Crystal  Symmetry  System  experimental value  Method  Remark  Result
trigonal SeTeW  P-3m1, No. 164  sheet, 1L nanosheet  -  HSE06@PBE  doubtful  valence band maximum below the vacuum level 5.40 eV
tetragonal ClLaO  P4/nmm, No. 129  sulfur at the chlorine position (S_Cl), site fraction 1/8  -  WC  -  net spin magnetic moment per cell 1 Bohr magnetons; largest single-site spin moment (m_max) 0.633 Bohr magnetons
calcite-type BGaO3  R-3c, No. 167  silicon at the gallium position (Si_Ga), site fraction 1/8  -  DFT (LDA)  doubtful: it includes the strain energy of another functional's geometry  substitution energy E_sub 0.82 eV
trigonal As4BaCd4Sr  P-3m1, No. 164  neutral barium on the cadmium site (Ba_Cd) (site 1 of 2), pure-element reservoirs, 30-atom supercell  -  DFT (PBE)  -  defect formation enthalpy ΔH_f -0.31 eV
AlSi2TaO8  I-4m2  neutral O interstitial, 24-atom cell, from the pure elements  -  LAK  doubtful: it includes the strain energy of another functional's geometry  defect formation enthalpy ΔH_f 2.73 eV
monoclinic Ge2PdPt3Si2  Pm, No. 6  neutral germanium monovacancy (V_Ge) (next to 1 Pd, 5 Pt and 2 Si), cell size N_atoms = 32  -  DFT (PBEsol)  -  mean outward displacement of first-shell atoms from the defect site -0.034 Å; largest displacement magnitude among host-lattice atoms 0.123 Å
monoclinic AlK8LiP4  C2/m, No. 12  -  -  PET-OMat-S (machine-learned potential)  -  B_0 13 GPa
cubic As3Li4PZn4  P-43m, No. 215  -  -  DFT (r2SCAN)  -  longitudinal wave velocity of the polycrystalline aggregate 5.347 km/s; v_t (polycrystal) 3.306 km/s; Debye temperature from elastic wave velocities 424.5 K
portlandite CaH2O2  -  -  -  PBE0@PBE  -  calculated E_g^dir 6.920 eV
orthorhombic Hf2Ni3Si4(110) slab  Cmce, No. 64  9.6 Å thick film  -  DFT (r2SCAN)  -  mean NN distance 2.369 Å; separation of the film's two opposite outermost atomic planes 8.957 Å; minimum distance between any two atoms 2.225 Å
NaCl-type INa(110) slab  -  9.1 Å thick film  INa (Fm-3m): ionisation energy = 7.3 eV (photoemission threshold)  DFT (r2SCAN)  -  valence band maximum below the vacuum level 5.96 eV
trigonal Mg2O3Zn(11-20) slab  P-3m1, No. 164  4.5 Å thick film  -  PBE+D3  -  valence band maximum below the vacuum level 4.17 eV
MgY2C2  P-6m2  (11-20) surface, 7.5 Å film  -  DFT (PBEsol)  -  surface energy per unit area 1.28 J m⁻²
monoclinic BiSbTe3  Cm, No. 8  -  -  PBE+D3(BJ)  -  E_f -0.18 eV/atom
Rh2O3  R-3c  (0001) surface, 4.7 Å film  -  DFT (PBEsol)  -  vacuum work function 5.31 eV
orthorhombic B2CoFe(100) slab  Pmn21, No. 31  9.0 Å thick film  -  WC  doubtful: it includes the strain energy of another functional's geometry  surface energy per unit area 3.46 J m⁻²
orthorhombic MoW2(010) slab  Cmmm, No. 65  9.5 Å thick film  -  MACE-MPA-0 (machine-learned potential)  -  surface energy per unit area 3.68 J m⁻²
monoclinic Mo3S4SeTe  Cm, No. 8  neutral tellurium interstitial (Te_i), cell size N_atoms = 27  -  HSE06@PBE  -  calculated largest spacing between adjacent energy levels near the Fermi level 1.019 eV; calculated HOMO-LUMO energy gap ΔE_HL 1.019 eV
Fe3NiB2  Fmm2  (110) surface, 7.2 Å film  -  DFT (PBEsol)  -  magnetization M 1.06 μB per atom
Hf4S3Se4Te  -  sheet  -  hybrid DFT (HSE06)  -  valence band maximum below the vacuum level 5.50 eV
tetragonal ordered Ga0.2Al0.8P(100) slab  I-4m2, No. 119  3.9 Å thick film  -  BLYP+D3  -  conduction band minimum below the vacuum level 3.23 eV
rhombohedral Mg2O6SiSn  R3, No. 146  neutral magnesium on the tin site (Mg_Sn), cell size N_atoms = 40  -  DFT (PBEsol)  -  mean outward displacement of first-shell atoms from the defect site 0.011 Å; largest displacement magnitude among host-lattice atoms 0.121 Å
lonsdaleite (C)  P63/mmc  -  volume = 5.66 Å³/atom (diffraction)  DFT (r2SCAN)  -  cell volume per atom 5.7 A^3/atom
hexagonal MnTe  P63/mmc, No. 194  neutral manganese interstitial (Mn_i), cell size N_atoms = 32  -  DFT (PBEsol)  not the ground state  largest displacement magnitude among host-lattice atoms 0.162 Å